How well do first-principles methods describe KAlAs2O7 (P-1)?

### Density
| source | value | notes |
|---|---|---|
| DFT-r2SCAN | 3.69 g/cm³ | calculated |
| r²SCAN+rVV10 | 3.76 g/cm³ | calculated |
| expt. | 3.712 g/cm³ | triclinic, calculated from lattice parameters, X-ray diffraction |

### Volume
| source | value | notes |
|---|---|---|
| r²SCAN+rVV10 | 13.15 Å³/atom | calculated |
| DFT-r2SCAN | 13.43 Å³/atom | calculated |
| expt. | 13.33 Å³/atom | 293 K, diffraction |